## SmAsO4 (space group I4_1/a, No. 88), ε_[100] = -3.6%, uniaxial
HSE03 results
max. atomic spin moment m_s: 4.884 μB

## manganese nickel vanadium oxide (Mn3Ni2VO8) (space group C2/m, No. 12)
r²SCAN results
max. atomic spin moment m_s: 4.450 μB

## nickel tin niobium oxide (NiSnNb2O8) (space group C2/m, No. 12), ε_biax = +1% in the (001) plane
PBE results
max. atomic spin moment m_s: 1.579 μB
E_strain: 1.323 meV/atom
mean in-plane stress (negative in compression): 1.773 GPa

## calcium europium aluminum silicide (CaEu2Al3Si3) (space group P6_3/mmc, No. 194)
PBE+U results
max. atomic spin moment m_s: 6.720 μB

## copper chromium nickel oxide (Cu3Cr2NiO6) (space group C2/m, No. 12)
PBE+U results
max. atomic spin moment m_s: 2.950 μB

## α-Fe2O3
PBEsol results
remark: doubtful: the run may have ended in a false, metastable or unconverged electronic or spin state
max. atomic spin moment m_s: 2.984 μB
lab value: ordered moment = 5 μB (α, corundum, for Fe)

## CuF2 (space group Pbca), +1% uniaxial strain along [100], other dimensions held
r2SCAN+D3(BJ) results
max. atomic spin moment m_s: 0.742 μB
E_strain: 0.436 meV/atom
axial stress under uniaxial loading (tensile positive): 1.287 GPa
lab value: CuF2 (P21/c): ordered moment = 0.75 μB (for Cu, at 1.9 K, by neutron diffraction, on a powder)

## VBrCl (space group Cm, No. 8), at p = 1 GPa
PBE0 results
remark: doubtful: differences from other cells or methods may come from unequal k-meshes, smearings or other settings
max. atomic spin moment m_s: 2.446 μB

## rhombohedral BiFeO3 (space group R3c)
PBE+U results
max. atomic spin moment m_s: 3.812 μB
lab value: ordered moment = 3.7 μB (perovskite, for Fe, neutron diffraction)

## gadolinium thallium vanadium oxide (GdTlVO4) (space group Pnma, No. 62)
PBE+U results
max. atomic spin moment m_s: 6.850 μB

## barium manganese oxide (Ba2MnO3) (space group C2/c, No. 15)
PBE+U results
max. atomic spin moment m_s: 4.440 μB

## BiCrO2F2 (space group C2/c, No. 15)
r²SCAN results
max. atomic spin moment m_s: 2.830 μB